monoclinic PdS3Sn4 [Pm] by DFT-HSE06 → computed electronic band gap 0.00 eV
trigonal GeSb4Se4 [P-3m1] by DFT-HSE06 → computed electronic band gap 0.00 eV
2H-cuprous ferrite [P6_3/mmc] by r2SCAN+U → computed electronic band gap 1.04 eV; vs experiment: CuFeO2 (R-3m): optical gap = 1.47 eV (at an unstated temperature)
tavorite-type vanadium fluorophosphate by r2SCAN+U → computed electronic band gap 1.26 eV